First-principles data

AgCd (P4/mmm) by HSE03+SOC -> volume 19 Å³/atom [experiment: AgCd (Pm-3m): volume = 18.46 Å³/atom (diffraction)]